Simulation summary

We ran DFT-PBEsol on α-ZrSi in Pnma and found that its volume is 17 Å³ per atom. When it is measured, the volume is 17.41 Å³/atom (diffraction).

When ScAlGe(100) surface in C2/m (16.4 Å film) is calculated with DFT-PBEsol, the surface energy is 1.1 J/m².

When Zr6In2N(111) surface in Fm-3m (15.4 Å film) is calculated with PET-OMAD-S (machine-learned potential), the surface energy is 1.6 J/m².

We ran DFT-HSE06 on a neutral Cl vacancy in TlMnVCl6 in P312 (27-atom cell) and found that its density of states within about 0.4 eV of the Fermi level is 0.184 states/eV per atom, its spin polarisation near the Fermi level is 100 %, its net spin moment of the cell is 22 μB and its largest spin moment on one atom is 4.591 μB.

We ran r²SCAN+D3(BJ)-ATM on Cs2UO4 in I4/mmm and found that its formation energy is -2.9 eV per atom. Experimentally, it has a formation enthalpy of -1928 kJ/mol (298.15 K).

When a substitutional Ge impurity at the Si site in BeSiSb2 in I-42d (25% Ge) is calculated with DFT-HSE06, the computed widest gap near the Fermi level is 0.700 eV and the computed gap between filled and empty levels is 0.700 eV.

We ran DFT-r2SCAN on Ba5CaMg4 in P4/mmm and found that its lattice constant a is 4.341 Å and its lattice constant c is 23.60 Å.

We ran DFT-PBEsol on Rb2KAt3 in P-3m1 (remark: without LO-TO splitting) and found that its highest zone-center phonon is 110 cm⁻¹.

We ran DFT-HSE06 on LiTbSe2 in R-3m and found that its computed band gap is 2.0 eV.

We ran DFT-PBEsol on delta-Pd2Al3 and found that its density of states within about 0.4 eV of the Fermi level is 0.239 states/eV per atom.

When Mg3La4Co2 in P2/m is calculated with HSE03, the computed band gap is 0.0 eV.

When a substitutional H impurity at the O site in antifluorite Li2O (1 in 16) is calculated with WC (remark: doubtful: it includes the strain energy of another functional's geometry), the substitution energy is 7.2 eV.

We ran DFT-PBEsol on IrB(100) surface in P4/nmm (17.1 Å film) and found that its density of states within about 0.2 eV of the Fermi level is 0.376 states/eV per atom.

We ran r²SCAN+SOC on the (100) surface of TaNb8 in I4/mmm (19.6 Å film) (remark: doubtful: it includes the strain energy of another functional's geometry) and found that its surface energy is 2.4 J/m².

When Pd4Ni2Si5Ge3 in Cm is calculated with DFT-HSE06 (remark: doubtful: it includes the strain energy of another functional's geometry), the energy of mixing from Pd2NiGe4 and Pd2NiSi4 in the R-3m structure is 8.195 meV/atom.

We ran DFT (LDA) on the (101) surface of Zr2N2O in I4/mmm (7.5 Å film) and found that its computed smallest direct gap is 2.550 eV.

We ran PET-OMat-S (machine-learned potential) on a neutral Cd vacancy (next to 6 Te) in Pb2CdSeTe2 in C2/m (36-atom cell, from the pure elements) and found that its formation energy is 1.2 eV.

When a 2D form of PtSSe in C2/m (2 layers) is calculated with r²SCAN+D3(BJ), the ionization energy is 5.6 eV.

We ran DFT (LDA) on AgCuNiSn in P2_1/m and found that its density of states within about 0.2 eV of the Fermi level is 0.415 states/eV per atom.

We ran PET-OMat-S (machine-learned potential) on the (100) surface of DyNiSb2 in P4/nmm (4.3 Å film) and found that its surface energy is 0.7 J/m².

We ran TM on a 2D form of SnGeS2Se2 in Cm (1 layer) (remark: doubtful) and found that its electron affinity is 5.3 eV.

We ran BEEF-vdW on a (110)-cut slab of Zr4FeAg (about 9 Å thick, with Ta for the outermost Zr) and found that its density of states within about 0.2 eV of the Fermi level is 1.182 states/eV per atom.

We ran DFT (LDA) on TeP2O6ClF in P3 (remark: doubtful: it includes the strain energy of another functional's geometry) and found that its energy of mixing from TeP2O6F2 and TeP2O6Cl2 in the P-3 structure is 1.120 meV/atom.

We ran SevenNet-0 (machine-learned potential) on GaNbO4 in P2/c and found that its bulk modulus is 177 GPa.

We ran DFT-r2SCAN on Mg3Zn3S5Se in Cm and found that its hole mass (harmonic mean over directions) is 0.538 m_e.

We ran DFT-HSE06 on a substitutional Ga impurity at the Cu site in rhombohedral LaCuO3 (1 in 8) (remark: doubtful: the cells may differ in a second way, such as a distortion that only some of them made, so their differences needn't come from the stated change) and found that its density of states within about 0.4 eV of the Fermi level is 0.117 states/eV per atom.

When Zr4AsSe2S3 in C2/m is calculated with DFT-r2SCAN, the density of states within about 0.4 eV of the Fermi level is 0.407 states/eV per atom and the energy of mixing from Zr4AsSe5 and Zr4AsS5 in the C2/m structure is -8.825 meV/atom.

We ran MS-PBEl on Cu2ZnI4(101) surface in I-42m (21.3 Å film) and found that its electron affinity is 3.1 eV.

When NbIrIn(10-10) surface in P-62m (20.0 Å film) is calculated with MS1, the computed band gap is 0.0 eV.

We ran DFT-PBEsol on MgGa2GeN4 in I-42m and found that its hole mass (harmonic mean over directions) is 0.485 m_e, its shear modulus (Hill average) is 92.92 GPa, its Young's modulus (Hill average) is 236.4 GPa, its elastic constant C11 is 252.1 GPa and its elastic constant C12 is 128.4 GPa.

When BeZnSn2As4 in I-42m is calculated with DFT-PBEsol, the elastic constant C44 is 47.96 GPa, the Poisson's ratio (Hill average) is 0.262, the longitudinal speed of sound in a polycrystal is 4.583 km/s, the transverse speed of sound in a polycrystal is 2.602 km/s and the elastic Debye temperature is 300.8 K.

When PtPdAgB in R3m is calculated with DFT-PBEsol, the density of states within about 0.2 eV of the Fermi level is 0.215 states/eV per atom, the mean Fermi velocity is 7.649 10⁵ m/s, the shear modulus (Hill average) is 33.58 GPa, the Young's modulus (Hill average) is 93.80 GPa, the elastic constant C11 is 172.4 GPa and the elastic constant C12 is 120.1 GPa.